Computed values

Task: estimate the PET-OMat-S (machine-learned potential) result for a (110)-oriented surface of body-centered tetragonal In (7.3 Å film).
Answer: surface energy σ 0.26 J/m²
Experiment gives In (I4/mmm) a mean surface energy of 0.674 J/m² (high temperature, near melting point).

Task: estimate the GGA-PBEsol result for a (112̄0)-oriented surface of InGa₂Sb₃ (P3m1, #156) (8.8 Å film).
Answer: ionisation energy 4.57 eV

Task: estimate the GGA-PBEsol result for pyrite-type PtSb₂ (Pa3̄, #205).
Answer: formation energy per atom -0.50 eV per atom
Experiment gives it a formation enthalpy of -159.6 kJ/mol (powder, high-temperature direct synthesis calorimetry).

Q: What does LDA give for neutral S_Sn (site 3 of 5) in CdSn₅S₆ (Pm, #6) (24-atom cell)?
A: The theoretical widest band gap in the vicinity of the Fermi level is 0.377 eV and the theoretical E_gap (HOMO-LUMO) is 0.377 eV.

Task: estimate the GGA-PBEsol result for a (100)-oriented surface of Ca₃Hg₂ (P4/mbm, #127) (8.4 Å film).
Answer: DOS near EF (about ±0.2 eV) 0.692 states/eV per atom

Q: What does GGA-PBEsol give for a (100)-oriented surface of Ni₂CuSn (Ama2, #40) (4.2 Å film)?
A: The workfunction is 4.66 eV.

Task: estimate the LDA result for NbMoAl₁₀ (R3̄, #148).
Answer: formation energy per atom -0.25 eV per atom

Task: estimate the GGA-PBE result for a (100)-oriented surface of TaMo (Cmmm, #65) (11.3 Å film).
Answer: workfunction 3.89 eV

Q: What does GGA-PBE give for a (100)-oriented surface of LaPd₂Sb₂ (P4/nmm, #129) (9.4 Å film)?
A: The surface energy σ is 0.72 J/m².

Q: What does GGA-PBE give for neutral V_Li (next to 6 Li and 4 N) in Li₁₆Nb₂N₈O (R3̄, #148) (27-atom cell)?
A: The net μ_spin per cell is 0.999 Bohr magnetons and the maximum local spin moment is 0.147 Bohr magnetons.

Q: What does GGA-PBEsol give for a (110)-oriented surface of PdNi₃ (Pmmm, #47) (8.3 Å film)?
A: The average distance from each atom to its closest neighbor is 2.441 Å, the slab thickness between the outermost nuclei is 6.417 Å and the shortest interatomic contact is 2.385 Å.

Q: What does rev-vdW-DF2 give for Ge_As in Zr₂AlAsTe₂ (P4̄m2, #115) (25% Ge)?
A: The DOS near EF (about ±0.4 eV) is 0.278 states/eV per atom.

Task: estimate the MACE-MPA-0 (machine-learned potential) result for a (112̄0)-oriented surface of AlBN₂ (R3m, #160) (7.2 Å film).
Answer: surface energy σ 1.07 J/m²

Q: What does LDA give for a (010)-oriented surface of M'-YTaO₄ (P2/c, #13) (11.1 Å film) (remark: doubtful: it includes the strain energy of another functional's geometry)?
A: The surface energy σ is 1.04 J/m².

Task: estimate the GFN1-xTB (tight binding) result for Ga₂Al₂NAsP₂ (Cm, #8).
Answer: ΔE_mix vs. Cm Ga₂Al₂NP₃ and Cm Ga₂Al₂NAs₃ -24.79 meV atom⁻¹

Task: estimate the GGA-PBEsol result for Ti_Y in LiYS₂ (R3̄m, #166) (14.3% Ti).
Answer: net μ_spin per cell 1 Bohr magnetons and maximum local spin moment 0.623 Bohr magnetons

Q: What does GGA-PBE give for PtCuAl₃ (P3̄m1, #164)?
A: The DOS near EF (about ±0.4 eV) is 0.193 states/eV per atom.

Task: estimate the HSE06@PBE result for a sheet of SbPO₄ (P2₁/m, #11) (1 layer).
Answer: theoretical band-gap energy 5.93 eV

Task: estimate the GGA-PBEsol result for Hf_Sc in O3-NaScO₂ (1 in 7) (remark: doubtful).
Answer: net μ_spin per cell 0.316 Bohr magnetons and maximum local spin moment 0.028 Bohr magnetons

Q: What does HSE06@PBE give for a (100)-oriented surface of AlPO₄ (I4̄, #82) (10.1 Å film)?
A: The conduction band minimum below the vacuum level is 4.03 eV.

Task: estimate the GGA-PBEsol result for a (100)-oriented surface of HfTiO₄ (Pmma, #51) (3.9 Å film).
Answer: surface energy σ 0.78 J/m²

Q: What does r2SCAN+rVV10 give for a sheet of BiSbTe₃ (R3m, #160) (3 layers) (remark: doubtful)?
A: The ionisation energy is 4.89 eV.

Q: What does GGA-PBE give for YSc₂N₃ (C2/m, #12) (remark: doubtful: the gap is so narrow that the bands may be crossed or inverted)?
A: The theoretical band-gap energy is 0.08 eV.

Task: estimate the r²SCAN result for neutral Si_Ge in Ti₂SiGe (C2/m, #12) (under +2.4% of biaxial strain in the (001) plane (on the ordered crystal's own axes), 36-atom cell).
Answer: DOS near EF (about ±0.4 eV) 0.547 states/eV per atom